r2SCAN+rVV10 gives NaTl3Se4 (space group P4/mcc, No. 124) an enthalpy of formation of -0.52 eV atom⁻¹.
anisotropic Eliashberg theory in r2SCAN gives Ac3Rh2Au2 (space group Cmmm, No. 65) a Tc within anisotropic Migdal-Eliashberg theory at the r2SCAN level of 1.6 K.
r2SCAN+rVV10, averaged at 300 K gives PbSbO2Br (space group Cmcm, No. 63) a ⟨mh*⟩ of 1.46 m_e.
DFT-r2SCAN gives ScSCl (space group Pmmn) an ε∞ of 4.92.
r2SCAN+rVV10 gives zinc chloride (space group I-42d, No. 122) an enthalpy of formation of -1.42 eV atom⁻¹. Experiment gives it a formation enthalpy of -415.3 kJ/mol, or -1.435 eV/atom (α, 298 K).
DFT-r2SCAN gives LuCu5 (space group F-43m) a crystallographic density Dx of 9.94 g cm⁻³, an energy relative to competing phases of -1 meV/atom, a cohesive energy of 4.15 eV atom⁻¹ and a DOS(EF) of 0.54 per eV per atom.
the learned potential PET-MAD, at its own relaxed structure and not DFT's predicts that ScZr2ON2 (space group I4/mmm) has a V0 (MLIP-relaxed structure) of 11.82 Å3/atom, an E_f (MLIP energies, MLIP-relaxed geometries) of -2.371 eV atom⁻¹ and a ΔE_MLIP vs. competing phases (all phases MLIP-relaxed) of 86 meV/atom.
DFT-r2SCAN gives BiCu2SbSe4 (space group Pmn21) an enthalpy of formation of -0.21 eV atom⁻¹.
DFT-r2SCAN predicts that ZrAuTl (space group F-43m, No. 216) has an enthalpy of formation of -0.36 eV atom⁻¹.
r2SCAN+rVV10 predicts that CuInI4 (space group P-43m, No. 215) has a total magnetic moment per atom of 0.00 μB per atom.
PBEsol, harmonic gives LaTiTaO6 (space group P312, No. 149) a lowest non-acoustic phonon frequency at Γ using the PBEsol functional (negative values denote imaginary modes) of -15 cm-1, a highest Γ-point phonon frequency without LO-TO splitting (PBEsol) of 743 cm-1, a lowest phonon frequency at cell-doubling q-points (PBEsol, negative if imaginary) of -10 cm-1, a most negative imaginary-mode wavenumber calculated with the PBEsol functional (0 if none) of -15 cm-1 and a maximum phonon frequency (PBEsol) of 751 cm-1.
Boltzmann transport with scattering in proportion to the density of states (r2SCAN's bands fitted to HSE06's, with spin-orbit coupling) predicts that sulvanite-type copper tantalum selenide (space group P-43m, No. 215) (temperature: 300, bands: hse06, doping: 19) has a Seebeck coefficient α at room temperature for 10¹⁹ cm⁻³ electron doping with relaxation time τ ∝ 1/DOS of -385 μV/K and a p-type Seebeck coefficient S (10¹⁹ cm⁻³, 300 K, DOS-proportional scattering) of 266 μV/K.
r2SCAN, of the electrons alone gives Li3NbOCl5 (space group P2/m, No. 10) a double refraction of 0.303 and an index of refraction of 1.955.
r2SCAN+D4 predicts that antimony triiodide (space group P63/mmc, No. 194) has a crystallographic density Dx of 4.24 g cm⁻³ and an energy relative to competing phases of 146 meV/atom. Measurements on SbI3 (hexagonal, R-3) find a density of 4.917 g/cm³ (290 K).
DFT-r2SCAN predicts that RbSrPt2As2 (space group P-3m1, No. 164) has a total magnetic moment per atom of 0.00 μB per atom.
r2SCAN+D4 gives W3MoTe8 (space group P-6m2, No. 187) a crystallographic density Dx of 8.91 g cm⁻³ and an energy relative to competing phases of 23 meV/atom.
derived from harmonic phonons (r2SCAN+U, with PBEsol+U's Born charges) gives rock-salt cobalt(II) oxide a volumetric specific heat at 298 K from r2SCAN+U harmonic phonons of 3.57 MJ/(m³·K).
DFT-r2SCAN predicts that Sc2Sn7 (space group I-4m2, No. 119) has an imaginary part of the interband dielectric function averaged over 800–2500 nm of 68.1, a volume-normalized absorption cross-section of a small spherical particle in water, averaged over λ = 700–1350 nm of 2.6 μm² per μm³ and a volume-normalized absorption cross-section of a small spherical particle in water, averaged over λ = 400–700 nm of 12.5 μm² per μm³.
DFT-r2SCAN gives ZrRhSb (space group F-43m) (remark: without LO-TO splitting) an ω_max(Γ) of 207 cm-1.
DFT-r2SCAN predicts that MgCd (space group P4/mmm, No. 123) has a total magnetic moment per atom of 0.00 μB per atom.
DFT-r2SCAN predicts that Ba8CaTe3O18 (space group C2/c) (temperature: 300) has a relative weight of four-phonon processes in the scattering of heat-conducting phonons at room temperature (r2SCAN Boltzmann transport) of 19 % and a phonon mean free path at 50% cumulative lattice thermal conductivity at room temperature (BTE, r2SCAN) of 3.7 nm.
r2SCAN+rVV10 predicts that KTlO (space group R3m, No. 160) has a mean atomic volume of 21.7 Å3/atom. In experiments on KTlO (C2/m), the volume is 23.41 Å³/atom (diffraction).
DFT-r2SCAN gives CdHSeF (space group P6cc, No. 184) a mean atomic volume of 19.0 Å3/atom.
DFT-HSE06 predicts that strontium stannate (space group R-3, No. 148) has a mean atomic volume of 14.7 Å3/atom. Experiment gives SrSnO3 (Pnma) a volume of 13.07 Å³/atom (diffraction).
DFT-r2SCAN predicts that YSeS (space group P4/nmm) has a crystallographic density Dx of 5.18 g cm⁻³, an energy relative to competing phases of 67 meV/atom, a cohesive energy of 5.08 eV atom⁻¹ and a DOS(EF) of 0.14 per eV per atom.
DFT-r2SCAN predicts that Rh2TaSn (space group I4/mmm, No. 139) has a mean atomic volume of 16.1 Å3/atom.
DFT-r2SCAN gives AcThBiTe (space group P4/mmm) an enthalpy of formation of -1.17 eV atom⁻¹.
DFT-r2SCAN predicts that LiAgS (space group F-43m) (temperature: 300, carriers: holes, doping: 19) has an AMSET hole mobility along the second-best axis at room temperature of 17 cm² V⁻¹ s⁻¹, a fraction of hole scattering due to polar phonons in the pure crystal at room temperature of 86 %, a hole drift mobility μ computed using AMSET at a carrier density of 10¹⁹ cm⁻³ and 300 K of 23 cm² V⁻¹ s⁻¹, an electrical conductivity σ computed with AMSET for 10¹⁹ cm⁻³ hole doping at room temperature of 37 S/cm, a figure of merit zT at room temperature and optimal hole doping, using an assumed value of κl of 0.41 and a hole deformation potential of 1.8 eV.
DFT-r2SCAN gives Cs2ZnSnSe4 (space group I-42m, No. 121) a mean atomic volume of 32.7 Å3/atom.
r2SCAN, of the electrons alone, at long wavelengths predicts that Mn7CuSi13 (space group Cc, No. 9) has an index of refraction of 5.092 and a double refraction of 0.459.
r2SCAN+rVV10 predicts that NaLi3Zn2Cl8 (space group P1, No. 1) has a maximum electromechanical coupling coefficient k_t² of 14.1 %, a largest d33 over all crystal orientations of 32.4 pC/N, an e33,max of 0.39 C m⁻², a highest e31,f of a substrate-clamped film of 0.38 C m⁻², a maximum longitudinal piezoelectric voltage coefficient of 547.4 mV m/N and a maximum piezoelectric energy-harvesting FOM (e31,f)²/(ε_0ε_r) of 3.0 GPa.
DFT-r2SCAN gives YZn3P3 (space group R3m, No. 160) an enthalpy of formation of -0.75 eV atom⁻¹.